Ba2AlNbO6 (space group P4/mmm) / DFT (PBE) / cell volume per atom: 13 Å3/atom
intermetallic AgInCuSn (space group Pm), 4.5 GPa / DFT (PBEsol) / maximum first-shell Ag–neighbour separation r_max: 3.294 Å / relative volume change: -5.299 %
lanthanum bismuth aluminum oxide (LaBiAl2O6) (space group R32) / DFT (PBEsol) / hole eff. mass (directional harmonic avg.): 1.823 mₑ
lithium perrhenate (LiReO4) (space group Fd-3m) / DFT (PBE) / cell volume per atom: 14 Å3/atom [lab value: LiReO4 (P-1): volume = 14.47 Å³/atom (diffraction)]
intermetallic Mo3Mn3IrAu (space group Pm) / DFT (PBE) / calculated Eg: 0.0 eV
Sc5InN6 (space group Cmmm), +0.75% biaxial strain in the (100) plane / DFT (PBE) / maximum first-shell In–neighbour separation r_max: 2.378 Å / lattice strain Δd/d0 of the (100) planes: -0.473 %
full-Heusler AlFeCo2, ε_[001] = +1%, uniaxial / CHGNet 0.3.0 (machine-learned potential) / cell volume per atom: 12 Å3/atom
nickel disilicide (NiSi2) (space group Fm-3m), ε_[110] = -1%, uniaxial / GFN1-xTB (tight binding) / wavenumber of the lowest-lying optical phonon at the Brillouin zone centre (negative if imaginary): 140.8 cm⁻¹
neodymium iron gallium selenide (Nd3FeGaSe7) (space group P6_3) / DFT (PBE) / formation energy from the elements: -1.6 eV per atom
ScZrCo2In (space group Cmmm) / PET-OMat-S (machine-learned potential) / formation energy from the elements: -0.3 eV per atom
TbCo2Ga3 (space group Cmcm) / DFT (PBE) / formation energy from the elements: -0.5 eV per atom
Ba2SbI (space group P4/mmm) / PET-OMAD-S (machine-learned potential) (remark: without LO-TO splitting) / highest phonon wavenumber at q = 0 (without LO–TO splitting): 109 cm⁻¹
BiSbS3, freestanding sheet, strained +0.8% along both in-plane axes / BLYP / ionization potential: 6.0 eV
Si3C2Sn (space group P3m1), at 4 GPa / LAK / electronic density of states near the Fermi level (within about 0.2 eV): 0.262 states/eV per atom
Li4PCl (space group R-3m) / DFT (PBEsol) / electron effective mass: 0.31 mₑ
ScB5P (space group P4mm) / DFT (PBE) / formation energy from the elements: 0.0 eV per atom
Re2LuSiC (space group Cmcm) / DFT (PBE) / cell volume per atom: 15 Å3/atom
magnesium cadmium zinc selenide (Mg2CdZnSe4) (space group P4/mmm), (110) biaxial strain, ε∥ = -2.25%, ε⊥ = 0 / r2SCAN meta-GGA / mean NN distance: 2.693 Å / shortest Se nearest-neighbour distance: 2.693 Å / maximum first-shell Se–neighbour separation r_max: 2.720 Å
In3Se2S (space group Cm) / DFT-LDA / hole eff. mass (directional harmonic avg.): 0.106 mₑ
zirconium nitride (ZrN) (space group Fm-3m), lattice fixed to that of InN / DFT (PBE) / electronic density of states near the Fermi level (within about 0.2 eV): 0.368 states/eV per atom / average vF: 9.465 10⁵ m/s / modulus of rigidity (Hill average): 125.2 GPa / aggregate Young's modulus Y (VRH): 306.4 GPa / second-order elastic constant C11: 382.1 GPa / second-order elastic constant C12: 85.60 GPa [lab value: unstrained ZrN (cubic rocksalt, Fm-3m): shear modulus = 157 GPa; unstrained ZrN (fcc, Fm-3m): Young's modulus = 510 GPa; unstrained ZrN (rock salt, Fm-3m): C11 = 471 GPa, C12 = 88 GPa]
cobalt chromium germanide (CoCrGe2) (space group P2_1), ε_[001] = -1%, uniaxial / DFT (PBE) / electronic density of states near the Fermi level (within about 0.2 eV): 0.723 states/eV per atom / degree of spin polarisation around EF: -15.99 % / largest local magnetic moment (spin contribution): 0.858 μB / E(ε) − E(0): 0.772 meV per atom / uniaxial stress (tension positive): -1.775 GPa
TaTiRe2 (space group P2/m) / DFT (PBE) / ρ: 15.78 g/cm^3 / mean NN distance: 2.694 Å / cell length a: 2.781 Å / cell length b: 4.386 Å / unit-cell edge length c: 5.247 Å / β angle of the conventional unit cell: 98.78 deg
yttrium gallium phosphide (Y2GaP3) (space group P-6m2) / PET-OMat-S (machine-learned potential) / cell volume per atom: 21 Å3/atom
hafnium zirconium iron silicide (HfZrFe2Si2) (space group P-62m) / SevenNet-l3i5 (machine-learned potential) / wavenumber of the lowest-lying optical phonon at the Brillouin zone centre (negative if imaginary): 84.25 cm⁻¹